DFT results

When OsGaO$_4$ (P2$_1$/c, #14) (-1% isotropic strain within the (100) plane) is calculated with r²SCAN, the N(E) within ~0.4 eV of E$_F$ is 0.520 states/eV per atom, the strain-induced change in total energy is 3.050 meV/atom and the average in-plane normal stress (+ tensile, − compressive) is -4.463 GPa.
We ran MS1 on Fe$_4$Co$_3$PtB$_4$ (Amm2, #38) (remark: doubtful: it includes the strain energy of another functional's geometry) and found that its heat of formation is -0.22 eV/atom.
When NbCrPt$_6$ (P4/mmm, #123) is calculated with r²SCAN, the total magnetic moment per atom is 0.45 μB per atom.
We ran GGA-PBEsol on ScInCS (P2/m, #10) and found that its V/N is 15.7 A^3/atom.
When Co2PtAl4 (R3m) (R3m order with 50% unlike pairs) is calculated with PET-OMat-S (machine-learned potential), the relative energy taking the R-3m atomic ordering with 100% unlike-species pairs as zero is -59.10 meV/atom.
When L10 VRh is calculated with SCAN, the V/N is 13.2 A^3/atom. Measurements on it find a volume of 13.58 Å³/atom (diffraction).
When Gd$_2$ScO$_2$ (I4/mmm, #139) is calculated with MVS, the total magnetic moment per atom is 3.27 μB per atom.
When RePd$_4$Ag (Pmmm, #47) is calculated with r²SCAN, the V/N is 15.1 A^3/atom.